Calculated properties

Within vdW-DF-cx, In replacing Ge (site 6 of 8) in Ge4Si3 in No. 8 (site fraction 1/24) is found to have a computed largest spacing between adjacent energy levels near the Fermi level of 0.378 eV and a computed E_LUMO − E_HOMO of 0.000 eV.

A neutral Cu interstitial in BaSnF6 in Fm-3m (32-atom cell) was studied in hybrid DFT (HSE06) (remark: doubtful), where its computed largest spacing between adjacent energy levels near the Fermi level equals 1.717 eV.

Within RS-DDH, Te replacing Se (site 2 of 2) in Zn4SSe3 in No. 115 (site fraction 1/12) is found to have a computed largest spacing between adjacent energy levels near the Fermi level of 2.509 eV and a computed E_LUMO − E_HOMO of 2.509 eV.

Within SOGGA11-X, Cu replacing Li (site 1 of 3) in Li7TaO6 in No. 146 (site fraction 1/28) is found to have a computed largest spacing between adjacent energy levels near the Fermi level of 6.525 eV and a computed E_LUMO − E_HOMO of 6.525 eV.

Within rev-vdW-DF2, a neutral vacant Ca site in Ca2Al2Se5 in No. 164 (calculated in a cell of 36 atoms) is found to have a computed largest spacing between adjacent energy levels near the Fermi level of 0.611 eV and a computed E_LUMO − E_HOMO of 0.000 eV.

Within WC, 2H-CuAlO2 in P63/mmc is found to have a computed largest spacing between adjacent energy levels near the Fermi level of 1.976 eV and a computed E_LUMO − E_HOMO of 1.976 eV.

A neutral vacant Se site in Ag2HgSe2 in No. 12 (calculated in a cell of 35 atoms) was studied in RS-DDH, where its computed largest spacing between adjacent energy levels near the Fermi level equals 1.678 eV and its computed E_LUMO − E_HOMO equals 1.678 eV.

Experimentally, In0.5Ga0.5N (alloy, wurtzite, P63mc) has a band gap of 1.75 eV (film, 295 K, optical absorption). InGaN2 in No. 115 was studied in evGW0@r²SCAN, where its computed largest spacing between adjacent energy levels near the Fermi level equals 1.057 eV and its computed E_LUMO − E_HOMO equals 1.057 eV.

Within AM05, Ag replacing Hg in Cs2K2HgSb2 in No. 166 (site fraction 1/4) is found to have a computed largest spacing between adjacent energy levels near the Fermi level of 0.835 eV and a computed E_LUMO − E_HOMO of 0.000 eV.

A neutral vacant Se site in ScInSe2 in No. 166 (calculated in a cell of 28 atoms) was studied in r²SCANh, where its computed largest spacing between adjacent energy levels near the Fermi level equals 0.921 eV and its computed E_LUMO − E_HOMO equals 0.921 eV.

Within DFT-PBEsol, O replacing H in Cs2LiMnH6 in No. 164 (16.7% O substitution) (remark: doubtful) is found to have a computed largest spacing between adjacent energy levels near the Fermi level of 0.973 eV.

Within PBEsol0, N replacing O (site 1 of 3) in lanthanum fluoride molybdate in No. 12 (site fraction 1/16) (remark: doubtful) is found to have a computed largest spacing between adjacent energy levels near the Fermi level of 3.003 eV.